At the GGA-PBEsol level, the (111) facet of ReRb2Cl6 (space group No. 225) (11.5 Å thick film) (remark: not the ground state) shows an electron affinity of 4.23 eV. According to HSE, the (110) surface of Ag2BiSbSe4 (space group Imma) (5.7 Å film) has a calculated smallest direct gap of 1.795 eV. According to vdW-DF2, a neutral oxygen vacancy defect (2-fold site) in Cu2MnO5 (space group No. 12) (32-atom supercell, referenced to the pure elements) (remark: doubtful: it includes the strain energy of another functional's geometry) has a formation energy of 3.00 eV. According to GGA-PBEsol, the (111) surface of Sc2CrH6 (space group Fm-3m) (7.5 Å film) has an electron affinity of 2.25 eV. According to GGA-PBEsol, Tl6Sr3AsP5 (space group No. 8) has a volume of 27.4 Å³/atom. According to GGA-PBEsol, arsenic at the selenium position (next to 2 Hg and 2 Zn) in ordered Cd0.2Hg0.4Zn0.4Se (space group No. 22) (on 1 of 15 sublattice sites) has a substitution energy of 1.50 eV. At the LDA level, the (11-20) facet of ordered In0.5Ga0.5As0.25Sb0.75 (space group No. 156) (11.0 Å thick film) (remark: doubtful: it includes the strain energy of another functional's geometry) shows a surface energy of 0.42 J/m2. At the r²SCAN level, FeGe2 (space group No. 136) shows a bulk modulus of 128 GPa. At the r2SCAN+SOC level, the (110) surface of Sr2OsH6 (space group Fm-3m) (8.0 Å film) shows an electron affinity of 1.95 eV. At the r2SCAN-L level, Al substituting for Co in CoWP2 (space group P63/mmc) (1 in 8) (remark: doubtful: it includes the strain energy of another functional's geometry) shows a substitution energy of 1.28 eV. At the GGA-PBEsol level, M-TaYO4 (space group No. 15) shows a volume of 12.1 Å³/atom. As measured, TaYO4 (P2/c) has a volume of 12.22 Å³/atom (diffraction). At the HSE level, the (110) surface of IrRhZnAl (space group F-43m) (6.3 Å film) (remark: doubtful) shows a work function of 4.79 eV.